Simulation summary

According to HSE03, tetragonal Hf2 La2 O5 Se2 (I4/mmm, No. 139) ((001) plane strained biaxially by -0.75%) has a calculated band gap of 2.52 eV.
At the HSE12s level, rhombohedral intermetallic Pd4In3 (R-3, No. 148) (+2.25% axial strain along [1-100] at fixed cross-section) shows a calculated band gap of 0.00 eV.
According to BLYP, tetragonal intermetallic Sc4IrCo (P4/mmm, No. 123) has a calculated band gap of 0.00 eV.
At the r²SCAN+D3(BJ) level, monoclinic H2 Hf1 Te2 (C2/m, No. 12) shows a calculated band gap of 0.00 eV.
At the DD-r²SCANH level, monoclinic C4H10Se (P21, No. 4) (2 GPa) shows a calculated band gap of 5.96 eV.
According to optPBE-vdW, orthorhombic ordered Sn0.1Ge0.3Si0.6 (Imm2, No. 44) ([001]–[010] shear strain: +2.25%) has a calculated band gap of 0.21 eV.
According to r²SCAN, orthorhombic F2 Te1 Zr1 (Pmmn, No. 59) has a calculated band gap of 0.61 eV.
According to LDA (VWN), monoclinic bismuth telluride Bi2Te3 (C2, No. 5) has a calculated band gap of 0.32 eV. Experiment gives Bi2Te3 (R-3m) a band gap of 0.15 eV (300 K).
At the HSE06+D3 level, monoclinic C4H10 (P21/c, No. 14) ((001) plane strained biaxially by -1.2%) shows a calculated band gap of 8.51 eV.
At the mBEEF level, rhombohedral intermetallic AgCu2Bi4 (R-3m, No. 166) shows a calculated band gap of 0.00 eV.
According to PBEsol+DMFT, Mn4WIn3 (P4/mmm) has a calculated band gap of 0.00 eV.
At the r²SCAN+rVV10 level, MgNi2Ga (P4/mmm) shows a calculated band gap of 0.00 eV.
According to rev-vdW-DF2, 1T'-TaTe2 ((100) plane strained biaxially by -1.5%) has a calculated band gap of 0.00 eV. Experiment gives unstrained TaTe2 (C2/m) a band gap of 0 eV (metallic, no gap).
According to r²SCAN0, triclinic C10H12N2O8S2 (P-1, No. 2) has a calculated band gap of 6.14 eV.
According to HSE06, monoclinic ordered Zr0.5Ti0.5N (P2/m, No. 10) has a calculated band gap of 0.00 eV.
According to r²SCANh, trigonal Bi1 F1 O1 (P3m1, No. 156) has a calculated band gap of 2.61 eV. In the lab, Bi1 F1 O1 (matlockite (PbFCl) type, P4/nmm) shows a band gap of 3.6 eV.
At the HSEsol level, tetragonal ordered Cs0.5Rb1.5PdH4 (P-4, No. 81) (2 GPa) shows a calculated band gap of 4.23 eV.
According to N12, trigonal As1 Ga1 In5 Sb5 (P3m1, No. 156) has a calculated band gap of 0.00 eV.
According to B3LYP, tetragonal As1 F5 Fr2 O1 (I4mm, No. 107) (3 GPa) has a calculated band gap of 5.37 eV.
At the optB86b-vdW level, zinc-blende ZnTe shows a calculated band gap of 1.10 eV. As measured, it has a band gap of 2.39 eV (2 K).
According to HSE06, monoclinic lutetium niobium selenide LuNbSe4 (C2/c, No. 15) ((001) plane strained biaxially by +0.5%) has a calculated band gap of 0.34 eV.
According to PBEsol+DMFT, orthorhombic cesium lithium rhodium oxide Cs2Li2RhO4 (Immm, No. 71) ((001) plane strained biaxially by +2%) has a calculated band gap of 0.53 eV.
At the r²SCAN+rVV10 level, HgS (P3m1) shows a calculated band gap of 0.00 eV. In experiments on HgS (phase not stated), the band gap is 2.0 eV (pigment vermilion).
According to HSE06, zinc-blende ZnSe (F-43m, No. 216) has a calculated band gap of 2.50 eV. Measurements on it find a band gap of 2.8 eV (bulk).